First-principles data

1. Zn2SnGeO6 (R3), +1.5% biaxial strain in the (10-10) plane, other dimensions held: DFT (PBEsol) nearest-neighbor distance averaged over all atoms 1.962 angstrom, minimum first-shell distance around Sn 2.048 angstrom, maximum first-shell Sn–neighbour separation r$_{max}$ 2.147 angstrom
2. Ni$_{6}$MnO$_{8}$ (R$\bar{3}$m, rhombohedral): DFT (PBE) average volume per atom 9.6 Å^3/atom [measured: Ni6MnO8 (Fm-3m): volume = 9.60 Å³/atom (diffraction)]
3. alpha-PbO2-type TiO$_{2}$: GFN1-xTB (tight binding) hole effective mass (harmonic mean over directions) 1.079 m_0 [measured: TiO2 (anatase, I41/amd): hole mass = 0.8 m_e (298 K)]
4. BaLaLi10 (Pmmm), on the lattice of BaLaAg10: DFT (PBEsol) nearest-neighbor distance averaged over all atoms 2.765 angstrom, mean first-shell distance ⟨R⟩ for the Li site 2.999 angstrom
5. Ta$_{2}$S$_{5}$ (Cmmm, orthorhombic): MACE-MPA-0 (machine-learned potential) heat of formation -0.63 eV per atom
6. GeSi$_{3}$O$_{8}$ (Cmmm, orthorhombic), ε$_{biax}$ = +1.5% in the (001) plane: DFT (PBE) hole effective mass (harmonic mean over directions) 1.360 m_0
7. β-GaS (P63/mmc): HSE06@PBE theoretical band gap 2.23 eV [measured: band gap = 2.52 eV (layered hexagonal, photoconductivity spectroscopy)]
8. InGaAs2 (P3m1): CHGNet 0.3.0 (machine-learned potential) C$_{44}$ 2.81 GPa, Hill-averaged Poisson ratio 0.472, H$_{V}$ (empirical estimate) 0.372 GPa, longitudinal wave velocity of the polycrystalline aggregate 2.971 km/s, aggregate shear-wave velocity V$_{S}$ 0.687 km/s, Debye temperature (elastic) 78.27 K
9. bcc Fe (Im$\bar{3}$m, cubic), external pressure of 8 GPa: DFT (PBEsol) theoretical band gap 0.00 eV [measured: Fe (Im-3m) at ambient pressure: band gap = 0 eV (a metal, no gap)]
10. Sc$_{2}$GeSiO$_{7}$ (Cm, monoclinic), [010], [001] shear strain component = +4.5%: PET-MAD-S 1.6 (machine-learned potential) strain energy 6.092 meV/atom, shear component of the stress tensor 3.608 GPa
11. Zn$_{5}$S$_{3}$Se$_{2}$ (R3m, rhombohedral), -2% strain applied along the [1$\bar{1}$00] axis: PET-MAD-S 1.6 (machine-learned potential) average volume per atom 20.6 Å^3/atom
12. In$_{2}$O (Pn$\bar{3}$m, cubic): LAK electronic density of states near the Fermi level (within about 0.2 eV) 0.402 states/eV per atom
13. GeSiO$_{4}$ (I$\bar{4}$, tetragonal): PBE0@PBE theoretical E$_{g}$^dir 7.636 eV
14. C$_{2}$Si (P3m1, trigonal), ε$_{biax}$ = -2.4% in the (0001) plane: non-SCC DFTB (tight binding) average volume per atom 8.8 Å^3/atom
15. W$_{2}$TiVO$_{8}$ (Immm, orthorhombic), ε$_{biax}$ = -1.2% in the (001) plane: DFT (PBE) (remark: not the ground state; doubtful) strain energy 6.196 meV/atom
16. Pb$_{2}$VReO$_{6}$ (C2/m, monoclinic): PBE+U average volume per atom 13.1 Å^3/atom
17. GeSi4C5 (Cm): GFN1-xTB (tight binding) hole effective mass (harmonic mean over directions) 0.699 m_0, arithmetic mean of the Voigt and Reuss shear moduli 131.6 GPa, Young's modulus (Voigt–Reuss–Hill average) 322.8 GPa, Hill-averaged Poisson ratio 0.226, H$_{V}$ (empirical estimate) 19.87 GPa
18. InYAl$_{2}$N$_{4}$ (Pmm2, orthorhombic): PET-OMAD-S (machine-learned potential) (remark: without LO-TO splitting) maximum zone-center phonon frequency (no LO-TO splitting) 716 cm^-1
19. AgFeO$_{2}$ (Cmcm, orthorhombic), +3% axial strain along [100] at fixed cross-section: DFT (PBE) (remark: doubtful: the gap is so narrow that the bands may be crossed or inverted) theoretical band gap 0.10 eV [measured: unstrained AgFeO2 (3-layer polytype, R-3m): optical gap = 1.82 eV (powder, diffuse reflectance)]
20. Suzuki phase Li$_{6}$MgF$_{8}$, ε$_{biax}$ = +1% in the (110) plane: DFT (PBEsol) (remark: doubtful) hole effective mass (harmonic mean over directions) 3.258 m_0
21. RuB$_{2}$ (Pmmn, orthorhombic): DFT (PBEsol) lattice parameter a 2.850 angstrom, unit cell dimension b 4.625 angstrom, unit-cell parameter c 4.024 angstrom, crystal density 7.683 g/cm³, nearest-neighbor distance averaged over all atoms 1.928 angstrom, minimum first-shell distance around B 1.814 angstrom [measured: a = 2.865, b = 4.645, c = 4.045 Å (diffraction, on the paper's own axes), density = 7.567 g/cm³ (X-ray)]
22. Cs$_{2}$LiInCl$_{4}$ (P4mm, tetragonal): PW91 electron effective mass 0.57 m_0
23. Hf$_{9}$V$_{4}$As (P6$_{3}$/mmc, hexagonal): DFT (PBE) net magnetic moment μ 0.00 μ_B/atom
24. CuMnSb (I$\bar{4}$m2, tetragonal), ε$_{biax}$ = +2% in the (001) plane: DFT (PBEsol) net magnetic moment μ 0.00 μ_B/atom
25. AlB$_{7}$N$_{4}$P$_{4}$ (Pmm2, orthorhombic): GFN1-xTB (tight binding) hole effective mass (harmonic mean over directions) 2.042 m_0
26. LaCr4C4 (P42/n): DFT (PBE) net magnetic moment μ 0.00 μ_B/atom
27. In3GaSe3S (P3m1): PET-MAD-S 1.6+D3(BJ) (machine-learned potential) (remark: without LO-TO splitting) maximum zone-center phonon frequency (no LO-TO splitting) 287 cm^-1
28. PtCu4 (Immm): MACE-MPA-0 (machine-learned potential) softest optical mode frequency at q = 0 (negative if unstable) 81.13 cm^-1
29. LuGaAlN3 (Imm2): PET-OMAD-S (machine-learned potential) heat of formation -0.95 eV per atom
30. Zn$_{5}$S$_{2}$Se$_{2}$Te (R3m, rhombohedral), ε$_{biax}$ = +0.8% in the (0001) plane: PET-OMat-S (machine-learned potential) strain energy 1.075 meV/atom, mean in-plane stress σ$_{∥}$ (positive = tensile) 0.895 GPa
31. In2AlN3 (C2/c): DFT (PBE) theoretical band gap 0.96 eV
32. orthorhombic GeTe: rev-vdW-DF2 average volume per atom 27.0 Å^3/atom [measured: GeTe (Fm-3m): volume = 27.27 Å³/atom (diffraction)]